First-principles data

1. C3H6N10Se3 in P1, #1, P = 2 GPa: M06-SX calculated smallest direct gap 1.235 eV
2. TiSn2S2Te2Se2 in C2/m, #12: rev-vdW-DF2 lattice constant a 14.15 Å, lattice constant b 3.706 Å, lattice constant c 9.157 Å, density 5.402 g/cm³, mean distance to the nearest neighbour 2.627 Å, β of the conventional cell 102.6 °
3. tetragonal Cu2CdGeSe4: PET-OMat-S+D3(BJ) (machine-learned potential) formation energy -0.28 eV/atom
4. CdSnS in P3m1, #156: LDA formation energy -0.27 eV/atom
5. BeCd2SSe2 in Imm2, #44: PBEsol (remark: doubtful) static dielectric constant 10.6
6. GePBr in P63mc, #186: WC calculated smallest direct gap 0.881 eV
7. VMn2GaO6 in R3, -0.8% biaxial strain in the (0001) plane: r2SCAN calculated band gap 0.00 eV
8. YbFe2Ge2 in I4/mmm, #139, ferromagnetic (001) sheets with alternating magnetization: r2SCAN lattice constant a 3.884 Å, density 8.632 g/cm³, mean distance to the nearest neighbour 2.558 Å [experiment: YbFe2Ge2 (I4/mmm): a = 3.936, c = 10.455 Å (powder XRD)]
9. Sc2Pd4ZnIn in C2, #5: PET-OMAD-S (machine-learned potential) volume 16.2 Å³/atom
10. Ti4VC2N3 in R3m, #160: AM05 density of states within about 0.2 eV of the Fermi level 0.338 states/eV per atom
11. C3H5AuClN in P21/m, #11, P = 1 GPa: r²SCANh calculated band gap 4.21 eV
12. Sr5BiPO2 in Cm, #8: LDA (remark: doubtful: it includes the strain energy of another functional's geometry) formation energy -1.88 eV/atom
13. Ti2Rh in I4/mmm, #139, +3% uniaxial deformation along [001]: SevenNet-l3i5 (machine-learned potential) energy relative to the unstrained cell 2.701 meV/atom, uniaxial stress, positive in tension 1.850 GPa
14. Al6N3As2Sb in Cm, #8, lattice parameters set to Ga6N3As2Sb values: r2SCAN density of states within about 0.4 eV of the Fermi level 0.108 states/eV per atom
15. MgLa2SiO6 in R-3, #148: HSE06+BSE refractive index at 589 nm with excitons 2.133
16. La4WAs2Te in P2/m, #10: HSE12 (remark: doubtful: the run may have ended in a false, metastable or unconverged electronic or spin state) density of states within about 0.2 eV of the Fermi level 0.207 states/eV per atom
17. Zn2SO4 in P2/c, #13: r²SCAN+D3(BJ) formation energy -1.33 eV/atom
18. indium beta-alumina (InAl11O17), +2% isotropic strain within the (10-10) plane: PET-OMat-S (machine-learned potential) volume 11.3 Å³/atom
19. TiCrMo2C2N2 in P-3m1, #164: r2SCAN formation energy -0.42 eV/atom
20. Mn6BSi2 in P-62m, no spin: r2SCAN calculated band gap 0.00 eV
21. vacancy-ordered double perovskite Cs2PtCl6, +0.8% uniaxial deformation along [110]: PBEsol (remark: doubtful) hole mass (harmonic mean over directions) 3.260 m_e
22. V3Ir2 in P4/mmm, #123: PET-OMat-S (machine-learned potential) formation energy -0.40 eV/atom
23. CaPdSn2 in Cmcm, #63: r2SCAN volume 23.3 Å³/atom
24. BaAg2ZnPb in Imm2, #44: PET-MAD-S 1.6 (machine-learned potential) (remark: without LO-TO splitting) highest zone-center phonon 159 cm-1